{"compound": "2H-LiNbS2", "space_group": "P63/mmc", "system": "at 8 GPa", "method": "MACE-MPA-0 (machine-learned potential)", "volume [Å³ per atom]": 14.7, "experiment": "LiNbS2 (P63/mmc) at ambient pressure: volume = 15.49 Å³/atom (diffraction)"}
{"compound": "GeSi₂O₆", "space_group": "C222", "system": "+2% uniaxial deformation along [001]", "method": "DFT-PBE", "volume [Å³ per atom]": 15.1}
{"compound": "BaNaAgSnSe4", "space_group": "C2", "system": "at 2 GPa", "method": "DFT-PBE", "volume [Å³ per atom]": 28.2}
{"compound": "ReSnS₂Te₂", "space_group": "Imm2", "system": "under biaxial strain of -0.5% in the (100) plane", "method": "DFT-PBEsol", "volume [Å³ per atom]": 27.0}
{"compound": "Co2RuPdSi8", "space_group": "Pmm2", "method": "DFT-r2SCAN", "volume [Å³ per atom]": 13.8}
{"compound": "CuInAl", "space_group": "F-43m", "method": "SevenNet-0 (machine-learned potential)", "volume [Å³ per atom]": 18.9}
{"compound": "barium hafnium oxide Ba₂Hf₇O₁₆", "space_group": "R-3", "method": "SevenNet-l3i5+D3(BJ) (machine-learned potential)", "volume [Å³ per atom]": 12.9}
{"compound": "titanium chromium nitride TiCrN", "space_group": "P3m1", "method": "RPBE", "volume [Å³ per atom]": 11.2}